Simulation summary

Calculations on NbCo2 in C2/m with PET-OMat-S (machine-learned potential) yield a shear modulus (Hill average) of 85.43 GPa, a Young's modulus (Hill average) of 225.2 GPa, a Poisson's ratio (Hill average) of 0.318, a longitudinal speed of sound in a polycrystal of 5.950 km/s, a transverse speed of sound in a polycrystal of 3.075 km/s and an elastic Debye temperature of 436.9 K. When NbCo2 (MgCu2 type, Fd-3m) is measured, the Debye temperature is 495 K (calorimetric, extrapolated to 0 K). When NbCo2 (Fd-3m) is measured, the Young's modulus is 290 GPa (nanoindentation).
Calculations on RuCuCo in P3m1 with PET-OMat-S (machine-learned potential) yield a shear modulus (Hill average) of 89.39 GPa, a Young's modulus (Hill average) of 231.1 GPa, an elastic constant C11 of 339.4 GPa, an elastic constant C12 of 138.0 GPa, an elastic constant C13 of 102.2 GPa and an elastic constant C33 of 312.9 GPa.
With PET-OMat-S (machine-learned potential), we obtain for CrTi₃P₄ in P2/m (remark: not the ground state) a shear modulus (Hill average) of 72.05 GPa, a Young's modulus (Hill average) of 178.0 GPa, a Poisson's ratio (Hill average) of 0.235, a longitudinal speed of sound in a polycrystal of 6.929 km/s, a transverse speed of sound in a polycrystal of 4.078 km/s and an elastic Debye temperature of 541.9 K.
Calculations on simple cubic As with PET-OMAD-S (machine-learned potential) yield a shear modulus (Hill average) of 44.51 GPa, a Young's modulus (Hill average) of 113.1 GPa, an elastic constant C11 of 176.9 GPa, an elastic constant C12 of 34.74 GPa, an elastic constant C44 of 32.22 GPa and a Poisson's ratio (Hill average) of 0.271. When As (R-3m) is measured, the Young's modulus is 39 GPa.